First-principles data

Compound & Space group & System & Functional & Remark & Result & measured \\
\hline
manganese(II) aluminate spinel & Fd-3m & - & PBEsol & not the ground state & V/N 9.8 Å3/atom & - \\
As$_3$N$_5$ & Imm2 & - & PET-OMat-S (machine-learned potential) & - & VRH shear modulus G 66.62 GPa; polycrystalline Young's modulus (Hill) 157.1 GPa; Poisson's ratio (Voigt–Reuss–Hill average) 0.179; longitudinal wave velocity of the polycrystalline aggregate 5.735 km s⁻¹; v$_t$ (polycrystal) 3.586 km s⁻¹; θ$_D$ from the mean sound velocity 516.4 K & - \\
Zr$_3$Ta$_3$Sn$_4$ & Amm2 & - & PBE & - & density of states N(E) averaged over approximately E$_F$ ± 0.2 eV 0.415 states/eV per atom & - \\
BaCaTi2O6 & Cmcm & - & PBE & - & V/N 12.3 Å3/atom & - \\
layered LiCrO2 & R-3m & - & PBEsol & not the ground state & V/N 8.7 Å3/atom & volume 8.76 Å³/atom (diffraction) \\
Sc4InN5 & R-3m & +1% uniaxial strain along [11-20] & PET-OMAD-S (machine-learned potential) & - & V/N 11.5 Å3/atom & - \\
AuFeOS & Cmme & - & PBE & - & ΔH$_f$ -0.18 eV/atom & - \\
cubic perovskite cesium cadmium trichloride & - & under biaxial strain of -1.5% in the (001) plane & BLYP & - & strain energy per atom 2.417 meV/atom; average in-plane normal stress (+ tensile, − compressive) -0.824 GPa & - \\